First-principles data

With PBE+D3, we obtain for LiSrB3S6 (Cc) a computed E_g of 2.88 eV.
Calculations on the (10-10) surface of wurtzite InN (6.1 Å thin film) with r²SCAN yield a computed E_g of 0.77 eV. Experimentally, bulk InN (wurtzite, P63mc) has a band gap of 0.7 eV (298 K, approximate).
Calculations on the (11-20) surface of CuPt-ordered Ga2PAs (R3m) (6.0 Å film) with PBE yield a computed E_g of 0.43 eV. In experiments on bulk GaP0.5As0.5 (alloy, F-43m), the band gap is 2.05 eV.
With revPBE, we obtain for the (11-20) surface of ordered YGa0.5In0.5N2 (R-3m) (8.4 Å thin film) a computed E_g of 0.90 eV.
With RPBE, we obtain for SrNi2As2 (I4/mmm) a computed E_g of 0.00 eV. In the lab, it shows a band gap of 0 eV (a metal, no gap).
Calculations on the (11-20) surface of CdBe4S3Se2 (R3m) (3.6 Å thin film) with HSE06 yield a computed E_g of 4.25 eV.
With PBEsol, we obtain for Al2InGa9N12 (P31m) a computed E_g of 1.97 eV.
Calculations on the (0001) surface of W3Mn (R-3m) (3.6 Å thin film) with LDA yield a computed E_g of 0.00 eV.
With HSE06@PBE, we obtain for the (001) surface of rock-salt AgCl (Fm-3m) (11.2 Å film) a computed E_g of 2.61 eV. In experiments on bulk AgCl (NaCl structure, Fm-3m), the band gap is 3.25 eV (indirect, at low temperature).
Calculations on CdPbO2 (P4mm) with HSE06@PBE yield a computed E_g of 1.38 eV.
With LDA, we obtain for K2AgBi (Cmcm) a computed E_g of 0.97 eV.
With TASK, we obtain for ordered Mg0.5Cd0.25Hg0.25I2 (Pm) a computed E_g of 2.82 eV.
Calculations on the (1 0 0) surface of Mo2Ga5 (P4/mbm) (13.7 Å thin film) with PBE yield a computed E_g of 0.00 eV.
With PBEsol, we obtain for a (111) film of Au (thickness of about 12 Å, with substitution of the outermost Au by Ag) a computed E_g of 0.00 eV.
Calculations on the (0 0 1) surface of MnZnTe2 (Pnnm) (6.3 Å thin film) with LDA yield a computed E_g of 0.00 eV. Measurements on bulk MnZnTe2 (alloy, F-43m) find an optical gap of 2.0 eV (UV-vis-NIR absorption edge).
With HSE06, we obtain for the (110) surface of zinc-blende AlAs (F-43m) (10.1 Å film) a computed E_g of 1.46 eV. In the lab, bulk AlAs (zincblende, F-43m) shows a band gap of 2.13 eV (300 K).